DFT results

Formula & Space group & System & expt. & Method & V/N [Å³ per atom] \\
\hline
ErMnCo4 & F-43m, no. 216 & - & - & PBEsol & 13.1 \\
Pt3Ag & C2/m, no. 12 & - & Pt3Ag (Pm-3m): volume 14.83 Å³/atom (diffraction) & PBEsol & 15.3 \\
Mg2CdZn3O6 & P3m1 & - & - & PBEsol & 10.1 \\
SrAg2S2 & I41/amd, no. 141 & uniaxially strained by -2% along [110] & - & HSE06 & 24.1 \\
CF5NS2 & P-1 & at 1 GPa & CF5NS2 (P-1) at ambient pressure: volume 15.72 Å³/atom (diffraction) & rVV10 & 13.8 \\
A15 vanadium-gallium & - & - & - & HISS & 13.1 \\
HfZrSnTe6 & P3m1 & - & - & LDA & 28.5 \\
Ta2RhPd & P4/mmm, no. 123 & - & - & PBEsol & 15.6 \\
Heusler Co2MnGa & - & - & - & r²SCAN+rVV10 & 11.3 \\
tin (Sn) & Fmmm, no. 69 & - & Sn (I41/amd): volume 27.06 Å³/atom (298 K, diffraction) & HSE06 & 26.9 \\
Li2AuH5 & I4mm, no. 107 & - & - & PBEsol+D3 & 8.7 \\
KIrSe2 & P-3m1, no. 164 & - & - & r²SCAN+D3(BJ)-ATM & 22.9 \\